Calculated properties

Crystal	Symmetry	Case	Theory	Remark	Calculated direct gap E_g,dir [eV]	measured
GeSiO4	Fmmm	using the SnSiO4 cell parameters	HSE06@PBE	-	3.189	-
Li2PbHfSe4	Pmm2	P = 3 GPa	HSE06@PBE	-	1.079	-
wurtzite InSb	-	-	HSE06	-	0.231	InSb (ZnS type, F-43m): band gap = 0.17 eV (298 K)
Ga3AsP2O12	C2	under biaxial strain of -0.8% in the (100) plane	HSE06@PBE	-	6.015	-
HfSSe	P3m1	uniaxial strain ε = -3% along [0001]	HSE06@PBE	-	2.428	-
SnSi2Ge3	I-4m2	under biaxial strain of +1.5% in the (001) plane	PBEsol	doubtful: the gap is so narrow that the bands may be crossed or inverted	0.082	-
HfZrGe2O8	Cm	using the HfZrTi2O8 cell parameters	r2SCAN	-	4.228	-
BN	Fmm2	uniaxial strain ε = -2% along [001]	GFN1-xTB (tight binding)	-	3.914	BN (hexagonal (layered), P63/mmc): smallest direct gap = 6.42 eV (film, 300 K, photocurrent excitation spectroscopy)